DFT results

- hcp cobalt metal in P63/mmc, No. 194, udud magnetic order: SOGGA density of electronic states g(E) within roughly 0.4 eV on either side of the Fermi level 2.583 states/eV per atom, max. atomic spin moment m_s 0.000 μ_B, energy relative to the state initialized with parallel spins 191.6 meV per Co atom [measured: Co (P63/mmc): ordered moment 1.71 μB (powder, for Co)]
- Au2Fe3 in P4/mmm, No. 123, using the Fe3Ni2 cell parameters: PBEsol net magnetic moment μ 1.10 Bohr magnetons per atom
- chalcopyrite BCuSe2: SOGGA11-X calculated smallest direct gap 4.343 eV, median optical transition energy 8.287 eV
- Ba2GeS3 in C2/c, No. 15, using the Sr2GeS3 cell parameters: PBEsol calculated smallest direct gap 1.584 eV
- Ga4In2SeTe5 in Cm, No. 8, -3% equibiaxial strain in (010): HSE06+D3 cell volume per atom 30.1 Å3/atom
- CO2-III in Cmce, at 2 GPa: LDA conduction-band effective mass 1.24 m_0
- Co8Fe in I4/mmm, No. 139: SOGGA net magnetic moment μ 1.72 Bohr magnetons per atom
- Mo2S4Te2V in P3m1, No. 156: r2SCAN+D3(BJ) net magnetic moment μ 0.12 Bohr magnetons per atom
- Pb4PdPt in P4/mmm, No. 123: r2SCAN density of electronic states g(E) within roughly 0.2 eV on either side of the Fermi level 0.496 states/eV per atom
- CoNb2Ta5 in Imm2, No. 44: PBEsol calculated band-gap energy 0.00 eV
- CoHf4Zr in P4/mmm, No. 123, +2.4% strain applied along the [001] axis: r2SCAN a 3.146 angstrom, length of lattice vector c 12.24 angstrom, ρ 11.84 g/cc, mean distance to the closest neighbouring atom 2.920 angstrom, distance from zirconium to the closest atom in its first coordination shell 3.146 angstrom, distance from Zr to its farthest first-shell neighbor 3.267 angstrom
- FeGeNi6 in P4/mmm, No. 123, uniaxial ε_[001] = +1.6%, ε_⊥ = 0: SCAN calculated band-gap energy 0.00 eV
- Ti3GeN2 in P63/mmc, -0.75% biaxial strain in the (11-20) plane: PBEsol density of electronic states g(E) within roughly 0.4 eV on either side of the Fermi level 0.448 states/eV per atom, energy difference ΔE with respect to the unstrained lattice 1.755 meV atom⁻¹, average in-plane stress (tensile positive) -3.256 GPa
- Ba2AuN in Cmcm: MACE-MPA-0 (machine-learned potential) formation energy from the elements -0.54 eV atom⁻¹
- AlCu3In2Ir6 in C2/m, No. 12: PET-OMat-S (machine-learned potential) cell volume per atom 14.8 Å3/atom
- Hf4N in Cmce, No. 64: MACE-MPA-0 (machine-learned potential) formation energy from the elements -0.79 eV atom⁻¹